Simulation summary

lithium tantalate (LiTaO₃) [Cmcm], (010) slab, 15.0 Å film
functional: PBEsol
surface formation energy: 3.15 J/m²

layered hexagonal AlN [P63/mmc]
functional: LDA
computed band gap: 3.30 eV
experimental value: AlN (P63mc): band gap = 6.1 eV (direct)

TiGeSi [Fdd2]
functional: PBEsol
DOS within ~0.4 eV of E_F: 0.363 states/eV per atom

Hg6Si2O7 [C2/m], sheet, 1 layer
functional: PBE+D3(BJ)
cleavage energy: 1.22 J/m²

GaSc2AlB2N6 [Cm]
functional: vdW-DF-cx
remark: doubtful: it includes the strain energy of another functional's geometry
enthalpy of formation: -1.28 eV atom⁻¹

A15 V3Ir [Pm-3n], neutral V vacancy, 32-atom cell
functional: r²SCAN
average outward breathing displacement of the defect's nearest neighbours: -0.022 Å
maximum host-atom displacement: 0.113 Å

Zr₃CuPd₃Si₂ [P6̄2m]
functional: PBE
remark: doubtful: it includes the strain energy of another functional's geometry
enthalpy of formation: -0.80 eV atom⁻¹

Hg2STe [P3m1], (11-20) surface, 4.4 Å film
functional: PBE
electron affinity (EA): 3.47 eV

TiSnS₄, (110) film, about 8 Å thick (on the ordered crystal's own axes)
functional: LDA
E_vac − E_VBM: 6.28 eV

ZrSiC2 [P63mc], (10-10) surface, 5.7 Å film
functional: PBE
electron affinity (EA): 2.49 eV

CuSn3O4 [Pmm2], sheet, 2 layers
functional: PBE+D3+U
remark: doubtful
workfunction: 4.68 eV

AgTaS₃(110) surface [Cmcm], 13.2 Å film
functional: PBE
electron affinity (EA): 5.49 eV

InGaSeTe [Cm], sheet, 1 layer
functional: LDA
enthalpy of formation: -0.35 eV atom⁻¹

MnS [Cmc21], neutral Mn interstitial, 32-atom cell, S-rich
functional: PET-OMat-S (machine-learned potential)
formation energy: 2.55 eV

Al₂SeS [R3m], sheet, 3 layers
functional: PBE+D3
remark: doubtful
electron affinity (EA): 4.12 eV

L12 NbZn₃
functional: PBE
DOS within ~0.2 eV of E_F: 0.358 states/eV per atom
Fermi-surface average of v_F: 5.339 10⁵ m/s

B27-titanium monoboride(001) surface, 6.8 Å film
functional: PBEsol
workfunction: 3.70 eV

strontium disilicide (SrSi₂) [R3̄m], (112̄0) slab, 5.8 Å film
functional: PW91
remark: doubtful
DOS within ~0.2 eV of E_F: 0.074 states/eV per atom

TiSnGe₄O₁₂ [C2]
functional: r²SCAN
enthalpy of formation: -2.04 eV atom⁻¹

bixbyite In2O3 [Ia-3], neutral In vacancy (site 1 of 2), 40-atom cell
functional: r²SCAN
average outward breathing displacement of the defect's nearest neighbours: 0.179 Å
maximum host-atom displacement: 0.192 Å

AgO4I [I41/a], (001) surface, 8.8 Å film
functional: PBEsol
surface formation energy: 0.21 J/m²

Ga₂Al₂SbAs₃(112̄0) surface [R3m], 6.2 Å film
functional: LDA
electron affinity (EA): 4.90 eV

MoSTe [P6₃mc], tungsten substitutional on molybdenum (W_Mo), 1 in 8
functional: PBE
computed largest energy gap near the Fermi level: 0.371 eV
computed highest occupied to lowest unoccupied eigenvalue gap: 0.371 eV

TiTaO₄(100) surface [I4̄m2], 5.9 Å film
functional: PBE
workfunction: 3.47 eV

3R-MoTe2 [R3m], sheet, 1 layer
functional: rev-vdW-DF2
enthalpy of formation: -0.17 eV atom⁻¹

InGa₄As₅(100) surface [Imm2], 6.2 Å film
functional: WC
electron affinity (EA): 4.66 eV

hexagonal cadmium telluride
functional: PBEsol
V/N: 34.4 Å^3/atom
experimental value: CdTe (F-43m): volume = 34.01 Å³/atom (diffraction)

Pb4CdSTe4 [Cm], neutral Te-on-Pb antisite (site 2 of 4), 30-atom cell
functional: r²SCAN
average outward breathing displacement of the defect's nearest neighbours: -0.012 Å
maximum host-atom displacement: 0.610 Å

diamond cubic Si [Fd-3m]
functional: optB88-vdW
computed band gap: 0.81 eV
experimental value: band gap = 1.12 eV (cubic, 298 K)

gamma-MoC [P-6m2], (11-20) surface, 7.3 Å film
functional: PET-OMat-S (machine-learned potential)
surface formation energy: 3.45 J/m²

Pd2SiGe [Pmc21]
functional: MACE-MPA-0 (machine-learned potential)
V/N: 15.5 Å^3/atom

Au4BrCl3 [Imm2]
functional: HSE06
computed band gap: 2.38 eV